La2W3O12 (C2/c): theory against experiment

Highest zone-center phonon (calculated without LO-TO splitting)
- calculated, r2SCAN: 960 cm⁻¹
- experiment: 950 cm⁻¹ (alpha, modulated scheelite-type, powder, 300 K, Raman scattering)